Calculated properties

According to LAK, Li₃Sb [P6₃/mmc] has a calculated E_gap of 0.89 eV. In the lab, it shows a band gap of 1.0 eV (hexagonal, n-type).
At the HSE06@PBE level, a 2D sheet of alpha-Bi₂Te₃ (number of layers: 1) shows a calculated E_gap of 1.44 eV. When Bi2Te3 (rhombohedral tetradymite, R-3m) is measured, the band gap is 0.14 eV (film, 10 layers, 300 K, ARPES).
According to revPBE, a 2D sheet of ordered Mo₀.₅W₀.₅Te₂ has a calculated E_gap of 0.00 eV.
At the hybrid DFT (HSE06) level, rhombohedral perovskite KNbO₃ shows a calculated E_gap of 3.79 eV.